Formula, Symmetry, System, Theory, Remark, Atomic volume [Å3/atom], measured
Ag2HgBr2I2, "P1, no. 1", -, WC, -, 33, -
Mn2CoGe, "F-43m, no. 216", (001) plane strained biaxially by -2%, DFT (r2SCAN), "doubtful: the run may have ended in a false, metastable or unconverged electronic or spin state", 13, -
Ta3NbW2C3, P3m1, -, TM, -, 13, -
beta-AuSe, C2/m, -, r2SCAN+D3(BJ), -, 24, volume = 23.02 Å³/atom (diffraction)
Co3Ge, "Pm-3m, no. 221", -, HSE12s, -, 13, -
1T-hafnium disulfide, "P-3m1, no. 164", under an applied pressure of 6 GPa, DFT (LDA), -, 19, -
V2Cr3, "I4/mmm, no. 139", (110) plane strained biaxially by -1%, DFT (LDA), -, 11, -
NiPtBr6, "R-3, no. 148", -, BLYP, not the ground state, 28, -
Cd4Zn3S5Te2, R3m, -, WC, -, 24, -
AgBC4N4, P-43m, -, WC, -, 19, -
YInBr6, "C2, no. 5", -, r2SCAN+rVV10, -, 33, -
ordered Ta2W0.5Mo0.5Ru, "Amm2, no. 38", -, DFT (r2SCAN), -, 16, -
VCu, "P2_1/m, no. 11", -, optPBE-vdW, -, 13, -
half-Heusler NbIrGe, -, -, hybrid DFT (HSE06), -, 18, NbIrGe (Pnma): volume = 15.52 Å³/atom (diffraction)
Ga4PSb3, P3m1, -, DFT (r2SCAN), -, 27, -
ZrSn2Se6, "C2/m, no. 12", -, DFT (LDA), -, 25, -